Task: estimate the DFT-r2SCAN result for the (10-10) surface of KAgBr2 (P-3m1) (3.7 Å film).
Answer: calculated smallest direct gap 2.968 eV

In the lab, bulk CdS (P63mc) shows a band gap of 2.4 eV (295 K).
Q: What does PBE0@PBE give for the (11-20) surface of wurtzite CdS (P63mc) (4.1 Å film)?
A: The calculated smallest direct gap is 4.026 eV.

Task: estimate the DFT-PBEsol result for GaInS2(100) (Pmn21, no. 31) (5.7 Å thick film).
Answer: calculated smallest direct gap 0.803 eV

Q: What does DFT-HSE06 give for AlGaAs2(11-20) (R3m, no. 160) (4.0 Å thick film)?
A: The calculated smallest direct gap is 2.651 eV.

Measurements on bulk SiO2 (P42/mnm) find an optical gap of 8.75 eV (single crystal, 290 K, optical absorption threshold).
Q: What does r2SCAN+rVV10 give for the (110) surface of orthorhombic tridymite (silicon(IV) oxide) (C2221, no. 20) (13.1 Å thick film)?
A: The calculated smallest direct gap is 2.265 eV.

Experimentally, GaSe (R3m) has a band gap of 2.3 eV (film, doped, 3 layers, 77 K, Scanning tunnelling spectroscopy).
Task: estimate the HSE06@PBE result for a sheet of gamma-GaSe (R3m) (2 layers).
Answer: calculated smallest direct gap 2.267 eV

Q: What does DFT-HSE06 give for a (001) film of RbBr (rubidium bromide) (with a thickness of about 10 Å)?
A: The calculated smallest direct gap is 5.424 eV.

As measured, MgSr2B2O6 (C2/m) has an optical gap of 7.21 eV (single crystal, UV cut-off edge in transmission).
Q: What does HSE06@PBE give for MgSr2B2O6 (C2/m, no. 12)?
A: The calculated smallest direct gap is 6.379 eV.

In experiments on bulk Sc2O3 (cubic, Ia-3), the band gap is 6.0 eV.
Q: What does PW91 give for A-type scandium sesquioxide(0001) (5.5 Å thick film)?
A: The calculated smallest direct gap is 3.973 eV.

As measured, AlP (zincblende, F-43m) has a smallest direct gap of 3.63 eV (at zone centre, extrapolated to 0 K).
Q: What does DFT-HSE06 give for wurtzite aluminum monophosphide?
A: The calculated smallest direct gap is 3.232 eV.

Experiment gives bulk Ta2O5 (Amm2) a band gap of 4.0 eV (powder, diffuse reflectance).
Task: estimate the PBE0@PBE result for the (010) surface of Ta2O5 (ditantalum pentoxide) (Cmmm, no. 65) (6.5 Å thick film).
Answer: calculated smallest direct gap 5.507 eV

Q: What does DFT-PBE give for beta-tin difluoride(001) (8.2 Å thick film)?
A: The calculated smallest direct gap is 4.343 eV.

When bulk ScNbO4 (monoclinic wolframite-type, P2/c) is measured, the band gap is 4.8 eV (powder, UV-vis diffuse reflectance).
Q: What does DFT-PBEsol give for the (001) surface of ScNbO4 (scandium orthoniobate) (I41/a, no. 88) (5.3 Å thick film)?
A: The calculated smallest direct gap is 3.750 eV.

Task: estimate the HSE06@PBE result for HgCd2MgSe4(010) (Cm, no. 8) (6.4 Å thick film).
Answer: calculated smallest direct gap 2.309 eV

In experiments on In0.5Al0.5P (zincblende random alloy, F-43m), the smallest direct gap is 2.6 eV (film, low-temperature optical absorption).
Task: estimate the DFT-PBEsol result for CuPt-type AlInP2(11-20) (8.0 Å thick film).
Answer: calculated smallest direct gap 1.691 eV

Experiment gives As2Se3 (phase not stated) a smallest direct gap of 2.2 eV (single crystal, optical absorption and photoconduction).
Task: estimate the PBE+D3 result for As2Se3 (P21/c).
Answer: calculated smallest direct gap 1.308 eV

Task: estimate the PBE0@PBE result for the (100) surface of BaLaGaO4 (I4mm) (7.9 Å film).
Answer: calculated smallest direct gap 4.300 eV

Task: estimate the DFT-PBE result for the (010) surface of SnGe2Te3 (Cm) (6.5 Å film).
Answer: calculated smallest direct gap 0.587 eV

Q: What does PBE0@PBE give for the (11-20) surface of rhombohedral CsGeBr3 (R3m) (8.0 Å film)?
A: The calculated smallest direct gap is 4.121 eV.

Task: estimate the revTPSS result for a (001) film of LuScO3 (thickness ≈ 12 Å, indices referred to the ordered cell).
Answer: calculated smallest direct gap 4.054 eV

Task: estimate the PBE0@PBE result for a (110) film of Cd2As2O7 (cadmium diarsenate) (ca. 11 Å thick, outermost oxygen exchanged for sulfur).
Answer: calculated smallest direct gap 4.001 eV

Task: estimate the HSE06@PBE result for HfZrO4 (hafnium zirconate) (Pc, no. 7).
Answer: calculated smallest direct gap 6.179 eV

Experiment gives bulk Ga2O3 (β, C2/m) a smallest direct gap of 4.9 eV (ARPES).
Q: What does HSE06@PBE give for beta-gallium sesquioxide(100) (C2/m, no. 12) (17.9 Å thick film)?
A: The calculated smallest direct gap is 4.012 eV.

Q: What does DFT (LDA) give for a sheet of ZrSSe (P3m1, no. 156) (2L)?
A: The calculated smallest direct gap is 1.090 eV.

Q: What does PBE+D3 give for AgLaO2(11-20) (R-3m, no. 166) (7.7 Å thick film)?
A: The calculated smallest direct gap is 2.747 eV.

Task: estimate the DFT-PBEsol result for cristobalite-type boron arsenate.
Answer: calculated smallest direct gap 4.843 eV

In the lab, bulk Si3N4 (c (cubic), Fd-3m) shows a band gap of 4.8 eV.
Task: estimate the HSEsol result for β-trisilicon tetranitride(0001) (7.3 Å thick film).
Answer: calculated smallest direct gap 3.148 eV

Q: What does vdW-DF-cx give for a sheet of AlCl3 (aluminium trichloride) (C2/m, no. 12) (1 ML)?
A: The calculated smallest direct gap is 5.413 eV.

Q: What does DFT-HSE06 give for InAl5As6(010) (Cm, no. 8) (6.1 Å thick film)?
A: The calculated smallest direct gap is 0.992 eV.

Experiment gives bulk GaSb (zinc blende, F-43m) a band gap of 0.73 eV (300 K, direct).
Q: What does revPBE give for the (110) surface of GaSb (gallium(III) antimonide) (13.2 Å thick film)?
A: The calculated smallest direct gap is 0.597 eV.

Task: estimate the PBE0@PBE result for SnSiO4(010) (Cmmm, no. 65) (6.4 Å thick film).
Answer: calculated smallest direct gap 4.238 eV

Task: estimate the HSE06@PBE result for a sheet of Mg3ICl5 (P31m) (1 layer).
Answer: calculated smallest direct gap 6.149 eV